Simulation summary

Ba2ZnMoO6 (Fm-3m) by MACE-MPA-0 (machine-learned potential) → longitudinal sound velocity vl (polycrystalline) 5.191 km s⁻¹, polycrystalline transverse sound velocity 2.670 km s⁻¹, Debye temperature derived from elastic moduli 370.0 K
fluorite-type platinum dialuminide by MACE-MPA-0 (machine-learned potential) → longitudinal sound velocity vl (polycrystalline) 4.586 km s⁻¹, polycrystalline transverse sound velocity 2.160 km s⁻¹, Debye temperature derived from elastic moduli 279.3 K
Np (neptunium) (Im3̄m, No. 229) by PBEsol → longitudinal sound velocity vl (polycrystalline) 3.164 km s⁻¹, polycrystalline transverse sound velocity 0.960 km s⁻¹, Debye temperature derived from elastic moduli 127.0 K [experiment: Np (Pnma): longitudinal speed of sound 3.34 km/s (polycrystal, 298 K, Ultrasonic pulse overlap), transverse speed of sound 2 km/s (polycrystal, 298 K, Ultrasonic pulse overlap), Debye temperature 188 K (low-temperature value)]
CrMn₂Ni (Fm3̄m, No. 225) by PET-OMat-S (machine-learned potential) (remark: doubtful: the cell is unstable against strain in DFT) → longitudinal sound velocity vl (polycrystalline) 5.204 km s⁻¹, polycrystalline transverse sound velocity 2.540 km s⁻¹, Debye temperature derived from elastic moduli 367.9 K
LiNbIrTl (F4̄3m, No. 216), lattice parameters set to LiNbIrAl values by PET-OMAD-S (machine-learned potential) → longitudinal sound velocity vl (polycrystalline) 4.865 km s⁻¹, polycrystalline transverse sound velocity 2.101 km s⁻¹, Debye temperature derived from elastic moduli 290.9 K
KMnBiCl₆ (P312, No. 149) by PBEsol → longitudinal sound velocity vl (polycrystalline) 2.748 km s⁻¹, polycrystalline transverse sound velocity 1.397 km s⁻¹, Debye temperature derived from elastic moduli 150.3 K
Cs₂NaYbI₆ (Fm3̄m, No. 225) by SevenNet-0 (machine-learned potential) → longitudinal sound velocity vl (polycrystalline) 1.854 km s⁻¹, polycrystalline transverse sound velocity 0.843 km s⁻¹, Debye temperature derived from elastic moduli 77.59 K
Rh₃GaC (Pm3̄m, No. 221) by PBEsol → longitudinal sound velocity vl (polycrystalline) 5.967 km s⁻¹, polycrystalline transverse sound velocity 2.902 km s⁻¹, Debye temperature derived from elastic moduli 415.7 K
ordered Ta₀.₅Nb₀.₅ (Pmm2, No. 25) by PBEsol → longitudinal sound velocity vl (polycrystalline) 4.558 km s⁻¹, polycrystalline transverse sound velocity 2.065 km s⁻¹, Debye temperature derived from elastic moduli 266.5 K [experiment: Ta0.5Nb0.5 (alloy, Im-3m): Debye temperature 239 K (calorimetric, T³ term of normal-state heat capacity)]
Co₂NiPd (P4/nmm, No. 129) by PBEsol → longitudinal sound velocity vl (polycrystalline) 5.986 km s⁻¹, polycrystalline transverse sound velocity 3.211 km s⁻¹, Debye temperature derived from elastic moduli 472.3 K
LaRh₃B (Pm3̄m, No. 221) by CHGNet 0.3.0 (machine-learned potential) → longitudinal sound velocity vl (polycrystalline) 4.312 km s⁻¹, polycrystalline transverse sound velocity 1.412 km s⁻¹, Debye temperature derived from elastic moduli 190.7 K
LiScNiSi (F-43m) by MACE-MPA-0 (machine-learned potential) → longitudinal sound velocity vl (polycrystalline) 7.123 km s⁻¹, polycrystalline transverse sound velocity 4.331 km s⁻¹, Debye temperature derived from elastic moduli 600.0 K
Lu₄P₃Bi (Pm3̄m, No. 221) by vdW-DF2 → longitudinal sound velocity vl (polycrystalline) 4.143 km s⁻¹, polycrystalline transverse sound velocity 2.516 km s⁻¹, Debye temperature derived from elastic moduli 282.2 K
Ba₂ScBiO₆ (Fm3̄m, No. 225) by MACE-MPA-0 (machine-learned potential) → longitudinal sound velocity vl (polycrystalline) 5.628 km s⁻¹, polycrystalline transverse sound velocity 3.300 km s⁻¹, Debye temperature derived from elastic moduli 438.8 K
Hf3Pt (Pm-3n) by SevenNet-l3i5 (machine-learned potential) → longitudinal sound velocity vl (polycrystalline) 3.592 km s⁻¹, polycrystalline transverse sound velocity 1.473 km s⁻¹, Debye temperature derived from elastic moduli 184.2 K
Ru₃GaC (Pm3̄m, No. 221), lattice parameters set to Co₃GaC values by MACE-MPA-0 (machine-learned potential) → longitudinal sound velocity vl (polycrystalline) 9.306 km s⁻¹, polycrystalline transverse sound velocity 4.528 km s⁻¹, Debye temperature derived from elastic moduli 693.5 K
LaMn2 (Fd-3m), on the lattice of LaAl2 by SevenNet-l3i5 (machine-learned potential) → longitudinal sound velocity vl (polycrystalline) 2.414 km s⁻¹, polycrystalline transverse sound velocity 0.756 km s⁻¹, Debye temperature derived from elastic moduli 90.71 K
Zr₄N (Pm3̄m, No. 221) by PET-OMat-S (machine-learned potential) → longitudinal sound velocity vl (polycrystalline) 5.561 km s⁻¹, polycrystalline transverse sound velocity 2.937 km s⁻¹, Debye temperature derived from elastic moduli 366.4 K
Ru7Ni (Fm-3m) by SevenNet-0 (machine-learned potential) → longitudinal sound velocity vl (polycrystalline) 5.117 km s⁻¹, polycrystalline transverse sound velocity 1.324 km s⁻¹, Debye temperature derived from elastic moduli 188.2 K
Cu₆PbWSe₈ (F4̄3m, No. 216) by PET-OMAD-S (machine-learned potential) → longitudinal sound velocity vl (polycrystalline) 3.354 km s⁻¹, polycrystalline transverse sound velocity 1.629 km s⁻¹, Debye temperature derived from elastic moduli 193.8 K
TiCo₆Pt₅ (Cmmm, No. 65) by PBEsol → longitudinal sound velocity vl (polycrystalline) 5.168 km s⁻¹, polycrystalline transverse sound velocity 2.812 km s⁻¹, Debye temperature derived from elastic moduli 399.5 K
La6GdSe8 (Fm-3m) by PET-OMat-S (machine-learned potential) → longitudinal sound velocity vl (polycrystalline) 3.990 km s⁻¹, polycrystalline transverse sound velocity 2.187 km s⁻¹, Debye temperature derived from elastic moduli 233.8 K
FeNi3Ag (Cmcm) by PBEsol → longitudinal sound velocity vl (polycrystalline) 5.547 km s⁻¹, polycrystalline transverse sound velocity 2.814 km s⁻¹, Debye temperature derived from elastic moduli 411.9 K
NbNi₇ (Fm3̄m, No. 225) by r²SCAN (remark: doubtful) → longitudinal sound velocity vl (polycrystalline) 6.005 km s⁻¹, polycrystalline transverse sound velocity 3.056 km s⁻¹, Debye temperature derived from elastic moduli 454.0 K
NpO₂ (neptunium(IV) oxide) (Fm3̄m, No. 225) by r²SCAN (remark: doubtful) → longitudinal sound velocity vl (polycrystalline) 5.224 km s⁻¹, polycrystalline transverse sound velocity 2.488 km s⁻¹, Debye temperature derived from elastic moduli 351.4 K
Hf₂ZrVN₄ (Pmmm, No. 47) by PBEsol → longitudinal sound velocity vl (polycrystalline) 6.743 km s⁻¹, polycrystalline transverse sound velocity 3.885 km s⁻¹, Debye temperature derived from elastic moduli 579.2 K
BaSb (C2/m, No. 12) by PBEsol → longitudinal sound velocity vl (polycrystalline) 3.041 km s⁻¹, polycrystalline transverse sound velocity 1.661 km s⁻¹, Debye temperature derived from elastic moduli 163.8 K
Sc4P3Bi (Pm-3m), on the lattice of Y4P3Bi by MACE-MPA-0 (machine-learned potential) → longitudinal sound velocity vl (polycrystalline) 4.160 km s⁻¹, polycrystalline transverse sound velocity 2.623 km s⁻¹, Debye temperature derived from elastic moduli 293.6 K
Ni₂Au (P3̄m1, No. 164), lattice parameters set to Rh₂Au values by r²SCAN → longitudinal sound velocity vl (polycrystalline) 3.100 km s⁻¹, polycrystalline transverse sound velocity 1.540 km s⁻¹, Debye temperature derived from elastic moduli 208.3 K
MgZrPdAg (F4̄3m, No. 216), lattice parameters set to MgZrPdZn values by PET-OMat-S (machine-learned potential) → longitudinal sound velocity vl (polycrystalline) 4.595 km s⁻¹, polycrystalline transverse sound velocity 1.928 km s⁻¹, Debye temperature derived from elastic moduli 249.5 K
Ni₃Ag₂Cu₂ (C2/m, No. 12) by PBEsol → longitudinal sound velocity vl (polycrystalline) 4.988 km s⁻¹, polycrystalline transverse sound velocity 2.383 km s⁻¹, Debye temperature derived from elastic moduli 344.8 K
Hf₂CrNi (P4/mmm, No. 123), lattice parameters set to Hf₂CrPt values by PBEsol → longitudinal sound velocity vl (polycrystalline) 3.924 km s⁻¹, polycrystalline transverse sound velocity 1.986 km s⁻¹, Debye temperature derived from elastic moduli 259.1 K